Task: estimate the DFT (PBE) result for a neutral cobalt vacancy in B2 cobalt aluminide (32-atom simulation cell) (remark: doubtful: the average over energy may be far from the value at the Fermi level itself, and can even change the other way).
Answer: density of states N(E) averaged over approximately E$_{F}$ ± 0.4 eV 0.463 states/eV per atom

Q: What does DFT (PBEsol) give for CrFe$_{4}$ (C2/m)?
A: The smallest interatomic separation is 2.413 Å.

Q: What does DFT (PBE) give for Zn substituting for Al in InGaAl2N4 (P-42m) (25% Zn) (remark: doubtful: the moment doesn't fit the electron count, so bands are partly filled on this k-mesh)?
A: The M$_{tot}$ per cell is 0.792 Bohr magnetons and the max. atomic spin moment m$_{s}$ is 0.125 Bohr magnetons.

Q: What does PBE+D3(BJ) give for a neutral Se interstitial in TaNb3Se8 (P3m1) (36-atom cell)?
A: The density of states N(E) averaged over approximately E$_{F}$ ± 0.4 eV is 0.575 states/eV per atom.

Task: estimate the DFT (PBEsol) result for the (001) cesium triiodide surface (Pnma) (10.1 Å thick film).
Answer: E$_{vac}$ − E$_{CBM}$ 3.97 eV

Task: estimate the r2SCAN+D3(BJ) result for a two-dimensional crystal of calcium hydride bromide (P4/nmm) (3 monolayers).
Answer: E$_{vac}$ − E$_{CBM}$ 2.52 eV

Task: estimate the BLYP result for the (110) CoCu$_{3}$ surface (Pmmm) (8.1 Å thick film).
Answer: workfunction 4.53 eV

Q: What does DFT (PBE) give for magnesium metasilicate (C2/m) (remark: without LO-TO splitting)?
A: The top zone-centre optical mode is 971 cm^-1.
Experiment gives MgSiO3 (R-3) a highest zone-centre phonon of 802 cm⁻¹ (powder, 293 K, Raman spectroscopy).

Task: estimate the DFT (PBE) result for an aluminum atom occupying a copper lattice site in Cr$_{2}$CuSe$_{4}$ (I4$_{1}$/amd) (1 of 4 replaced).
Answer: unit-cell parameter a 7.406 Å, lattice parameter c 10.46 Å, ⟨d⟩ from the doped site to its 4 NNs 2.426 Å and ΔV$_{atom}$/V$_{atom}$ 1.847 %

Task: estimate the DFT (LDA) result for BiI$_{6}$Sb (P312).
Answer: elastic stiffness coefficient c$_{13}$ 10.84 GPa, elastic stiffness coefficient c$_{33}$ 27.15 GPa and elastic stiffness coefficient c$_{44}$ 8.14 GPa

Task: estimate the DFT (PBE) result for the (111) AuPt$_{3}$ surface (Pm$\bar{3}$m) (4.6 Å thick film).
Answer: workfunction 5.60 eV

Task: estimate the DFT (PBEsol) result for ordered GaP$_{0.5}$Sb$_{0.5}$ (P$\bar{4}$m2).
Answer: unit-cell parameter a 4.074 Å, lattice parameter c 5.794 Å, theoretical density 5.044 g cm⁻³, mean nearest-neighbor separation 2.458 Å and average nearest-neighbor distance around Ga (CN = 4) 2.503 Å

Q: What does r2SCAN+rVV10 give for MoReS4 (C2/m)?
A: The density of states N(E) averaged over approximately E$_{F}$ ± 0.4 eV is 0.425 states/eV per atom.

Task: estimate the DFT (PBEsol) result for Au$_{3}$CuPd$_{2}$SbSi$_{3}$ (Pm).
Answer: theoretical density 10.72 g cm⁻³, mean nearest-neighbor separation 2.545 Å, unit-cell parameter a 6.085 Å, b lattice parameter 2.841 Å, lattice parameter c 9.893 Å and interaxial angle β in the conventional cell 103.6 deg

Q: What does DFT (r2SCAN) give for a neutral cadmium vacancy in CdTe$_{3}$Zn$_{2}$ (P3m1) (24-atom simulation cell)?
A: The mean outward relaxation of the nearest neighbours around the defect is -0.242 Å and the maximum host-atom displacement Δr$_{max}$ is 0.274 Å.

Task: estimate the rev-vdW-DF2 result for a neutral vacant sulfur site (VS) in Hf₂SSeTe₂ (P3m1, No. 156) (cell size N_atoms = 24).
Answer: mean outward relaxation of the nearest neighbours around the defect 0.051 Å and maximum host-atom displacement Δr$_{max}$ 0.052 Å

Q: What does DFT (PBEsol) give for Br substituting for Te (next to 1 Hg and 3 Zn) in HgZn3S2Te2 (Cm) (25% Br)?
A: The unit-cell parameter a is 13.94 Å and the ⟨d⟩ from the doped site to its 4 NNs is 2.763 Å.

Q: What does DFT (PBE) give for the (100) ordered Ga$_{0.8}$Al$_{0.2}$P surface (Imm2) (5.8 Å thick film)?
A: The calculated energy band gap is 0.53 eV.

Q: What does DFT (PBEsol) give for a (111)-oriented film of ruthenium metal (thickness ≈ 11 Å, Cu substituted for the outermost Ru)?
A: The mean nearest-neighbor separation is 2.622 Å, the vertical distance between the top and bottom atoms is 8.495 Å and the shortest interatomic distance between a substituted site and the remainder of the film is 2.623 Å.

Q: What does DFT (r2SCAN) give for the (11-20) surface of InAlPAs (R3m) (12.4 Å film) (remark: doubtful: it includes the strain energy of another functional's geometry)?
A: The surface energy γ is 0.66 J/m^2.

Task: estimate the DFT (PBEsol) result for a tin atom occupying a hafnium lattice site (next to 6 C) in C$_{2}$Hf$_{2}$NZr (P3m1) (biaxial ε$_{∥}$ = +2.4% on (0001), 25% Sn).
Answer: density of states N(E) averaged over approximately E$_{F}$ ± 0.4 eV 0.227 states/eV per atom

Q: What does DFT (PBE) give for Mo$_{2}$NbW (Cmm2)?
A: The density of states N(E) averaged over approximately E$_{F}$ ± 0.2 eV is 0.484 states/eV per atom and the average electron speed at the Fermi level is 6.854 10⁵ m/s.

Task: estimate the DFT (PBEsol) result for the (11-20) surface of NaCoOTe (R3m) (9.8 Å film) (remark: doubtful: the cells may differ in a second way, such as a distortion that only some of them made, so their differences needn't come from the stated change).
Answer: E$_{vac}$ − E$_{CBM}$ 3.97 eV

Task: estimate the DFT (PBE) result for the (11$\bar{2}$0) Al$_{2}$NP surface (P3m1) (7.0 Å thick film).
Answer: surface energy γ 0.35 J/m^2

Q: What does PBEsol+D3(BJ) give for ordered CdTe$_{0.25}$S$_{0.75}$ (P$\bar{4}$3m)?
A: The B$_{0}$ is 60 GPa.

Task: estimate the HSE06@PBE result for the (010) Cs$_{2}$HfS$_{3}$ surface (P2$_{1}$/m) (3.9 Å thick film).
Answer: calculated energy band gap 3.67 eV

Q: What does DFT (PBEsol) give for ordered AlP$_{0.4}$As$_{0.6}$ (Cm)?
A: The calculated minimum direct band gap is 1.713 eV.

Task: estimate the r2SCAN+D3(BJ) result for a two-dimensional crystal of hafnium trisulfide (P2$_{1}$/m) (3 monolayers).
Answer: calculated minimum direct band gap 1.475 eV
When HfS3 (monoclinic ZrSe3-type, P21/m) is measured, the smallest direct gap is 2.3 eV (nanostructure, UV-vis-NIR absorption).

Task: estimate the PET-OMAD-S (machine-learned potential) result for ordered In$_{0.6}$Al$_{0.4}$P (I$\bar{4}$m2).
Answer: lowest zone-center optical phonon frequency (negative if imaginary) 54.85 cm^-1

Task: estimate the DFT (PBEsol) result for the (110) AlCoFe$_{2}$ surface (P4/mmm) (7.7 Å thick film).
Answer: magnetization M 1.49 μ_B/atom

Q: What does RPBE give for the (100) surface of Sn6Ge3PbSi2 (C2) (13.3 Å film)?
A: The density of states N(E) averaged over approximately E$_{F}$ ± 0.2 eV is 0.204 states/eV per atom.

Q: What does DFT (PBEsol) give for a neutral O vacancy (site 2 of 4) in LuScSi2O7 (C2) (33-atom cell, from the pure elements) (remark: doubtful)?
A: The ΔE$_{f}$ is 6.05 eV.